crystal  symmetry  theory  remark  calculated E_g (direct) [eV]  expt.
rhombohedral Tb₇MnBr₁₂  R3̄, rhombohedral  HSE06 hybrid DFT  4f levels left out  0.79  -
hexagonal MoO₃  P6₃/m, hexagonal  r2SCAN meta-GGA  -  3.33  MoO3 (orthorhombic alpha-MoO3, Pnma): smallest direct gap = 3.2 eV (nanostructure, diffuse reflectance spectroscopy)